Computed values

[HSE06] BaAu2P4 [Fddd], -1% biaxial strain in the (010) plane: lattice constant a = 6.338 Å, lattice constant b = 9.220 Å, lattice constant c = 22.26 Å, density = 6.691 g/cm³, mean distance to the nearest neighbour = 2.414 Å, shortest distance from Au to its first shell of neighbours = 2.359 Å [experiment: BaAu2P4 (Fddd): a = 6.517, b = 8.867, c = 21.844 Å (293 K, diffraction, on the paper's own axes)]
[PBEsol] Sr2Mn2OSe2F2 [I4/mmm, #139], at 12 GPa: volume = 14 Å³/atom
[r²SCAN] VRuPtPd [Pmmm], on the lattice of TaRuPtPd (remark: without LO-TO splitting): highest zone-center phonon = 196 cm-1
[r2SCAN+SOC] RuPt4 [I4/m, #87]: density of states within about 0.2 eV of the Fermi level = 1.270 states/eV per atom
[HSE06] InAl3N2As2 [Cm, #8]: computed band gap = 0.0 eV
[AM05] RuO2 [P42/mnm, #136], +1% uniaxial strain along [100]: computed band gap = 0.0 eV [experiment: unstrained RuO2 (P42/mnm): band gap 0 eV (a metal, no gap)]
[LDA] RbCaH2F [P4/mmm], +1.6% uniaxial strain along [100]: energy relative to the unstrained cell = 0.939 meV/atom, uniaxial stress, positive in tension = 1.132 GPa
[PBEsol] RbNbO3 [R3m, #160]: density = 5.606 g/cm³, mean distance to the nearest neighbour = 2.073 Å, lattice constant a = 5.739 Å, lattice constant c = 7.053 Å, mean distance from the Rb site to its 12 nearest neighbours = 2.874 Å
[r2SCAN+SOC] MgYAlSi2 [P3m1, #156]: density of states within about 0.2 eV of the Fermi level = 0.145 states/eV per atom
[PBEsol] Tl2SeSO5 [P1]: transverse speed of sound in a polycrystal = 1.005 km/s, elastic Debye temperature = 126.6 K
[PBEsol] B2SbAs [P-4m2, #115]: mean lattice thermal conductivity at 300 K = 284.1 W/(m K), lattice thermal conductivity across the c axis at 300 K = 325.8 W/(m K), lattice thermal conductivity along the c axis at 300 K = 200.5 W/(m K), mean lattice thermal conductivity at 300 K with a single isotope of each element = 370.2 W/(m K)
[PBE0] InGaAl2N4 [C2/m, #12], at 8 GPa: lowest optical phonon at the zone centre (negative if imaginary) = 160.2 cm⁻¹